rhombohedral CdZnSnGeO6 [R3] by MACE-MPA-0 (machine-learned potential) → formation energy -1.6 eV per atom
monoclinic CoCu [C2/m], (100) facet, 4.1 Å slab by DFT (PBE) → net magnetic moment 0.9 μB per atom
NiAs-type NiBi [P63/mmc], (11-20) facet, 4.1 Å slab by DFT (PBEsol) → density of states within about 0.4 eV of the Fermi level 0.523 states/eV per atom
monoclinic Sn3SiGe2O12 [P2] by DFT (PBE) → volume 17 Å³ per atom
InP, (110) facet, 8.4 Å slab by r2SCAN meta-GGA → calculated band gap 1.5 eV [lab value: bulk InP (F-43m): band gap = 1.35 eV (300 K)]
monoclinic SnBiSbTe4 [C2/m], 2D sheet, number of layers: 1 by rVV10 → formation energy -0.1 eV per atom
monoclinic Mg2Zn3CdO6 [Cm] by r2SCAN meta-GGA → mean electronic relative permittivity 4.012, long-wavelength refractive index (mean over directions) 2.003
LiMg2Ag [Fm-3m], (110) surface, 9.4 Å film by WC (remark: doubtful: it includes the strain energy of another functional's geometry) → surface energy 0.9 J/m²
rhombohedral Y2GaInN4 [R-3m], (11-20) facet, 6.7 Å slab by HSEsol → ionization potential 4.1 eV
LiMgN [Pnma], (001) surface, 5.0 Å film by DFT (PBEsol) → work function 2.8 eV
rhombohedral InAlO3 [R3m] by r2SCAN meta-GGA → volume 11 Å³ per atom
Cd3Zn3S5Te [P3m1], Cu substituting for Zn (site 1 of 3), 1 in 9 by optB86b-vdW (remark: doubtful: it includes the strain energy of another functional's geometry) → substitution energy 1.5 eV
Th2S3-type Ti2O3, (001) facet, 4.1 Å slab by DFT (PBEsol) → work function 3.8 eV [lab value: Ti2O3 (R-3c): work function = 3.9 eV (single crystal, (10-12) face, UHV cleaved)]
anatase IrO2 [I41/amd], neutral H interstitial, 30-site supercell by DFT (PBEsol) → density of states within about 0.4 eV of the Fermi level 0.480 states/eV per atom
monoclinic BiInTe3 [C2/m], 2D sheet, number of layers: 1 by DFT-LDA → work function 5.6 eV
TiSi2-type TiGe2, (010) facet, 10.7 Å slab by rSCAN → calculated band gap 0.0 eV [lab value: bulk TiGe2 (Fddd): band gap = 0 eV (metallic, no gap)]
trigonal VSe2 [P-3m1], 2D sheet, 2-layer slab by PBE+D3(BJ) → cleavage energy 0.6 J/m²
C49-TiSi2, (001) facet, 10.7 Å slab by DFT (PBEsol) → work function 4.5 eV [lab value: TiSi2 (Fddd): work function = 4 eV (approximate mid-value of reported values)]
tetragonal FeNi2 [I4/mmm], (001) facet, 5.3 Å slab by DFT (PBE) → density of states within about 0.2 eV of the Fermi level 0.938 states/eV per atom, spin polarisation near the Fermi level -60.19 %, largest spin moment on one atom 2.676 μB
Sb4AsTe4Br, Mg-on-Sb substitution (site 4 of 4) in a sheet, dopant: Mg, 25% by r2SCAN meta-GGA (remark: doubtful) → work function 5.4 eV
trigonal ordered Ge0.625Si0.375 [P3m1], Bi-on-Ge substitution (site 4 of 5), 1 of 45 replaced by PET-OMat-S (machine-learned potential) → substitution energy 1.2 eV
monoclinic LuTaO4 [Pc] by r2SCAN meta-GGA → volume 12 Å³ per atom [lab value: LuTaO4 (P2/c): volume = 11.92 Å³/atom (diffraction)]
rhombohedral ScInAl2N4 [R-3m], (11-20) facet, 4.6 Å slab by DFT (PBE) → mean distance to the nearest neighbour 2.038 Å, distance between the film's outermost nuclei 3.739 Å, shortest distance between two atoms 1.933 Å
orthorhombic ZrGe3Si2N8 [Imm2], Sn-on-Ge substitution (6-fold site), 1 of 6 replaced by DFT (PBE) → substitution energy 1.0 eV